We ran HSE06 on the cesium cerium oxide Cs2CeO3 (Cmc21) and found that its computed band gap is 4.0 eV.
We ran evGW0 on the zinc tin sulfide Zn2SnS4 (I-42m) and found that its computed band gap is 3.4 eV.
When CdAg2SiSeS3 (Pmn21) is calculated with TASK, the computed band gap is 2.3 eV.
When eitelite Na2MgC2O6 is calculated with HSE06, the computed band gap is 6.5 eV.
We ran DD-RSH-CAM with spin-orbit coupling on Bi3SbO7 (P-1) and found that its computed band gap is 3.9 eV. When Bi3SbO7 (P-1) is measured, the band gap is 2.71 eV (powder, UV-vis diffuse reflectance).
When kesterite ZnCu2GeS4 is calculated with HSE06, the computed band gap is 2.0 eV. Measurements on it find a band gap of 2.25 eV (single crystal, spectroscopic ellipsometry at room temperature).
When the copper magnesium gallium sulfide CuMg2GaS4 (Pmn21) is calculated with HSE06, the computed band gap is 3.1 eV.
When the sodium lead oxide NaPb3O6 (R3) is calculated with vdW-DF-cx, the computed band gap is 0.0 eV.
We ran r²SCAN+rVV10 on Pd3AgBi (Cm) and found that its computed band gap is 0.0 eV.
We ran DD-r²SCANH with spin-orbit coupling on BaMo2O12P2 (P21/c) and found that its computed band gap is 5.9 eV.
We ran r2SCAN on the potassium osmium fluoride KOsF6 (R-3) and found that its computed band gap is 2.3 eV.
We ran HSE06 on KGaTe2 (I-42d) and found that its computed band gap is 2.1 eV.
We ran r²SCANh on GaCdSbS (Pca21) and found that its computed band gap is 1.5 eV.
We ran r²SCAN+U+rVV10 on Co(NO3)2·2H2O (P21/c) and found that its computed band gap is 3.3 eV.
When Mg2GeS4 (I-4) is calculated with r2SCAN, the computed band gap is 2.9 eV.
When Hg4ZnS5 (R3m) is calculated with r²SCAN+rVV10, the computed band gap is 0.1 eV.
We ran HSE06 on the gold scandium sulfide AuScS2 (R-3m) and found that its computed band gap is 2.1 eV.
When the cesium cerium copper sulfide CsCeCuS3 (Cmcm) is calculated with HSE06, the computed band gap is 1.8 eV.
We ran DD-RSH-CAM with spin-orbit coupling on ordered MgTe0.5Se0.5 (R3m) and found that its computed band gap is 3.0 eV.
When In5P3S3 (Pmm2) is calculated with HSE06, the computed band gap is 1.7 eV.
We ran HSE06 on Ba2Ag2ThSe5 (C2/m) and found that its computed band gap is 1.7 eV.
We ran HSEsol on In3AgSb2Te2 (P-4m2) and found that its computed band gap is 0.4 eV.
When Y2Ir2Sn (P4/mbm) is calculated with r²SCAN+rVV10, the computed band gap is 0.0 eV.
When SrSn3Se4 (Pm) is calculated with HSE06, the computed band gap is 1.0 eV.
When Ba7Nb4MoO20 (P3m1) is calculated with r²SCAN+rVV10, the computed band gap is 2.9 eV.
We ran r²SCAN+rVV10 on Ni3GeS (Pmc21) and found that its computed band gap is 0.0 eV.
We ran r2SCAN on the silver aluminum telluride AgAlTe2 (I-42d) and found that its computed band gap is 1.7 eV. Experimentally, it has a band gap of 2.27 eV (chalcopyrite, direct).
When Ag2HgSnTe2S2 (C2) is calculated with HSE06, the computed band gap is 0.8 eV.
When VCrLaCaO6 (Pc) is calculated with HSE06, the computed band gap is 2.8 eV.
We ran r2SCAN on Y4Ti3O12 (P-1) and found that its computed band gap is 3.2 eV.
We ran HSE06 on BaSrCe2O6 (P21/m) and found that its computed band gap is 4.2 eV.
We ran HSE06 on K4ZnF6 (R-3c) and found that its computed band gap is 7.3 eV.